Crystal; Space group; experimental value; Theory; Average volume per atom [A^3/atom]
diindium pentatelluride(I); #9; In2Te5 (C2/c): volume 35.19 Å³/atom (diffraction); r²SCAN+rVV10; 35.1